{"formula": "HfTe3", "sg": "P21/m", "case": "sheet, 3 layers", "xc": "PBE+D3(BJ)", "electronic density of states near the Fermi level (within about 0.2 eV) [states/eV per atom]": 0.323}
{"formula": "GeBi2Te4", "sg": "R-3m", "expt.": "formation enthalpy = -114 kJ/mol", "xc": "r2SCAN", "remark": "doubtful: it includes the strain energy of another functional's geometry", "E_form [eV/atom]": -0.2}
{"formula": "(010)-oriented HfTiS4 surface", "sg": "Pc, No. 7", "case": "d_slab = 18.6 Å", "xc": "PET-OMAD-S (machine-learned potential)", "γ_surf [J/m^2]": 1.0}
{"formula": "(10-10)-oriented TiMoC2 surface", "sg": "R-3m, No. 166", "case": "d_slab = 5.3 Å", "xc": "PW91", "electron work function [eV]": 4.2}
{"formula": "Ba2ZrSnO6", "sg": "P4/mmm, No. 123", "expt.": "BaZr0.5Sn0.5O3 (alloy, Pm-3m): band gap = 4.2 eV (UV-vis diffuse reflectance at room temperature)", "xc": "PBE", "theoretical VBM–CBM gap [eV]": 3.4}
{"formula": "Sc3InGaN5", "sg": "Cm, No. 8", "xc": "PBE", "hole effective mass (harmonic mean over directions) [m_e]": 0.466, "frequency of the highest optical mode at Γ in the computed cell [1/cm]": 552.7}
{"formula": "(11-20)-oriented ZrV2CN2 surface", "sg": "P3m1, No. 156", "case": "d_slab = 4.5 Å", "xc": "r2SCAN", "theoretical VBM–CBM gap [eV]": 0.0}
{"formula": "PdSn4", "sg": "Ccce", "case": "(001) surface, 6.4 Å film", "xc": "r2SCAN", "electron work function [eV]": 4.2}
{"formula": "MgCd4Se5", "sg": "R3m, No. 160", "xc": "PBE", "effective mass of electrons [m_e]": 0.08}
{"formula": "SnAsSe3", "sg": "R-3, No. 148", "case": "freestanding sheet, 1-layer slab", "xc": "rev-vdW-DF2", "cleaving energy [J/m^2]": 0.2}
{"formula": "Nb2RuWO8", "sg": "P-1, No. 2", "xc": "MACE-MPA-0 (machine-learned potential)", "elastic Debye temperature θD [K]": 476.8}
{"formula": "(001)-oriented Ca3NAs surface", "sg": "Pnma, No. 62", "case": "d_slab = 6.6 Å", "xc": "SevenNet-0 (machine-learned potential)", "γ_surf [J/m^2]": 0.6}
{"formula": "(001)-oriented rock-salt lithium bromide surface", "case": "d_slab = 16.2 Å", "xc": "HSE06@PBE", "ionization potential (IP) [eV]": 7.4}
{"formula": "(001)-oriented NiSeS surface", "sg": "P21/c, No. 14", "case": "d_slab = 11.4 Å", "xc": "optB88-vdW", "electron work function [eV]": 5.1}
{"formula": "zinc-blende SnGe", "case": "Sb(Sn), on 1 of 16 sublattice sites", "xc": "PBE", "remark": "doubtful: it includes the strain energy of another functional's geometry", "substitution energy E_sub [eV]": 0.5}
{"formula": "PdIr3Co6", "sg": "Pm", "xc": "PBEsol", "average distance from Ir to its 12 nearest neighbors [Å]": 2.600, "average distance from Pd to its 12 nearest neighbors [Å]": 2.615}